First-principles data

Compound	Space group	Case	Method	Atomic volume [Å^3/atom]	experiment
SrPbHf2O6	No. 25	+3% (001) biaxial strain	DFT (PBE)	15	-
Pt6ZnSi	No. 123	-	DFT (PBE)	15	-
MnFeNi6	No. 123	+3.6% (110) biaxial strain	MEAM (force field)	12	-
KLaCrO4	Cmme	-	PBE+U	14	-
AgAuF4	No. 140	+2% (001) biaxial strain	DFT (PBEsol)	15	unstrained AgAuF4 (I4/mcm): volume 15.12 Å³/atom (diffraction)
ScRh6C2S2	No. 6	-	PET-OMat-S (machine-learned potential)	14	-
TiPtSi	No. 216	-	DFT (PBE)	17	-
ordered PdGe0.5Si0.5	No. 26	-	MACE-MPA-0 (machine-learned potential)	16	-
TaVN2	No. 187	P-6m2 atomic arrangement with 100% mixed pairs	optB88-vdW	11	-
ZrSi5N8	R-3m	-	GFN1-xTB (tight binding)	9	-
half-Heusler LuPtBi	F-43m	-	CHGNet 0.3.0 (machine-learned potential)	25	-
Ti2NbN3	No. 139	-	PET-MAD-S 1.6 (machine-learned potential)	10	-
SbTaSe4	P-6m2	-	PBE+D3(BJ)	23	-
TiSiO4	No. 150	-	MACE-MPA-0 (machine-learned potential)	19	-
rock-salt ZnSe	-	-	DFT-LDA	18	ZnSe (F-43m): volume 22.76 Å³/atom (diffraction)
Nb2W2Se7Te	Cm	-	GFN1-xTB (tight binding)	18	-
half-Heusler ScNiBi	F-43m	-	DFT (PBEsol)	20	-
rhombohedral Sb	No. 166	-	DFT-LDA	29	volume 30.14 Å³/atom (diffraction)
Pb2HfRuO6	Fm-3m	-	MACE-MPA-0 (machine-learned potential)	14	-
MgCuAsBr	No. 123	-	DFT (PBE)	20	-
B3 AlP	-	-	RPBE	21	-
3R-MoTe2	-	-	optB88-vdW	27	MoTe2 (P63/mmc): volume 24.96 Å³/atom (diffraction)
ordered W0.25Mo0.75Te2	No. 25	-	rev-vdW-DF2	25	-
La3Si2	No. 127	at p = 4 GPa	r2SCAN+D4	26	-